{"formula": "Rh3Tl4", "sg": "R-3m", "xc": "mBEEF", "DOS within ~0.2 eV of EF [states/eV per atom]": 0.681}
{"formula": "CrRu2", "sg": "C2/m", "case": "-1.2% biaxial strain in the (001) plane", "xc": "PBEsol", "DOS within ~0.2 eV of EF [states/eV per atom]": 1.020, "E_strain [meV per atom]": 7.783, "mean in-plane stress (negative in compression) [GPa]": -7.612}
{"formula": "Pd5NiGe4", "sg": "Pm, no. 6", "case": "+0.75% uniaxial deformation along [100]", "xc": "r2SCAN", "DOS within ~0.2 eV of EF [states/eV per atom]": 0.195, "E_strain [meV per atom]": 0.244, "uniaxial stress (tension positive) [GPa]": 0.473}
{"formula": "AgCo3Al4", "sg": "P4/mmm", "xc": "vdW-DF3-opt1", "DOS within ~0.2 eV of EF [states/eV per atom]": 0.488}
{"formula": "NbSnPtTe6", "sg": "R3, no. 146", "xc": "BEEF-vdW", "DOS within ~0.2 eV of EF [states/eV per atom]": 0.499}
{"formula": "Sn2TiTe2Se4", "sg": "C2/m, no. 12", "case": "biaxial ε∥ = -3%, (001) plane", "xc": "rev-vdW-DF2", "remark": "doubtful: it relaxed to a cell whose proportions differ from the given one's by over 8%", "DOS within ~0.2 eV of EF [states/eV per atom]": 0.617, "E_strain [meV per atom]": 8.859, "mean in-plane stress (negative in compression) [GPa]": -1.943}
{"formula": "Au6In", "sg": "R-3, no. 148", "case": "under 5 GPa pressure", "xc": "r2SCAN", "DOS within ~0.2 eV of EF [states/eV per atom]": 0.303}
{"formula": "Tl8Al", "sg": "I4/mmm, no. 139", "xc": "rev-vdW-DF2", "DOS within ~0.2 eV of EF [states/eV per atom]": 0.458}
{"formula": "VReSe3Te", "sg": "Pm, no. 6", "xc": "vdW-DF", "DOS within ~0.2 eV of EF [states/eV per atom]": 0.421}
{"formula": "La2RuFeSi4", "sg": "Amm2, no. 38", "xc": "r2SCAN", "DOS within ~0.2 eV of EF [states/eV per atom]": 0.484}
{"formula": "K2UBr6", "sg": "Fm-3m, no. 225", "xc": "TM", "remark": "doubtful", "DOS within ~0.2 eV of EF [states/eV per atom]": 1.042, "spin polarization near EF [%]": 100}
{"formula": "ordered Ta0.5Nb0.5N", "sg": "Imm2, no. 44", "xc": "PBEsol", "DOS within ~0.2 eV of EF [states/eV per atom]": 0.082}
{"formula": "CrGa2S4", "sg": "P-3m1, no. 164", "xc": "LDA", "DOS within ~0.2 eV of EF [states/eV per atom]": 0.562, "spin polarization near EF [%]": 47.60, "max. atomic spin moment ms [μB]": 2.951}
{"formula": "YCo5", "sg": "P6/mmm", "case": "+2% uniaxial strain along [11-20]", "xc": "PBEsol", "DOS within ~0.2 eV of EF [states/eV per atom]": 1.579, "spin polarization near EF [%]": -76.84, "max. atomic spin moment ms [μB]": 1.480, "E_strain [meV per atom]": 2.260, "uniaxial stress (tension positive) [GPa]": 2.826, "experiment": "unstrained YCo5 (P6/mmm): ordered moment = 1.48 μB (for Co, 290 K, neutron powder diffraction)"}
{"formula": "hexagonal tricobalt nitride", "case": "ferromagnetic configuration", "xc": "LAK", "DOS within ~0.2 eV of EF [states/eV per atom]": 0.859, "spin polarization near EF [%]": -23.03, "max. atomic spin moment ms [μB]": 1.917}
{"formula": "Ta4Pd", "sg": "I4/m, no. 87", "xc": "PBEsol", "DOS within ~0.2 eV of EF [states/eV per atom]": 0.875}
{"formula": "Ti2MoRh", "sg": "Fm-3m", "case": "on the lattice of Ti2MoCo", "xc": "LAK", "DOS within ~0.2 eV of EF [states/eV per atom]": 0.822, "mean carrier speed at the Fermi energy [10⁵ m/s]": 3.920}
{"formula": "VPd2", "sg": "Immm, no. 71", "case": "biaxial ε∥ = -2%, (010) plane", "xc": "PBEsol", "DOS within ~0.2 eV of EF [states/eV per atom]": 0.773, "mean carrier speed at the Fermi energy [10⁵ m/s]": 4.343, "E_strain [meV per atom]": 8.045, "mean in-plane stress (negative in compression) [GPa]": -5.125}
{"formula": "BaCo2H6", "sg": "P6/mmm", "xc": "r2SCAN", "DOS within ~0.2 eV of EF [states/eV per atom]": 0.306, "spin polarization near EF [%]": -64.73, "max. atomic spin moment ms [μB]": 1.345}
{"formula": "NbCu2", "sg": "I4/mmm, no. 139", "case": "in the MoCu2 lattice", "xc": "MS2", "DOS within ~0.2 eV of EF [states/eV per atom]": 0.616, "mean carrier speed at the Fermi energy [10⁵ m/s]": 6.265}
{"formula": "MgScIn6", "sg": "P4/mmm, no. 123", "xc": "SOGGA11", "DOS within ~0.2 eV of EF [states/eV per atom]": 0.601}
{"formula": "hexagonal yttrium disilicide", "xc": "mBEEF", "DOS within ~0.2 eV of EF [states/eV per atom]": 0.531, "mean carrier speed at the Fermi energy [10⁵ m/s]": 7.373}
{"formula": "HfTiZr4Si4", "sg": "P4/m", "case": "+1% biaxial strain in the (001) plane", "xc": "PBEsol", "DOS within ~0.2 eV of EF [states/eV per atom]": 0.878, "E_strain [meV per atom]": 2.708, "mean in-plane stress (negative in compression) [GPa]": 2.324}
{"formula": "SrYMg4Pt2", "sg": "Amm2, no. 38", "case": "-2% uniaxial deformation along [100]", "xc": "PBEsol", "DOS within ~0.2 eV of EF [states/eV per atom]": 0.595, "E_strain [meV per atom]": 1.691, "uniaxial stress (tension positive) [GPa]": -1.206}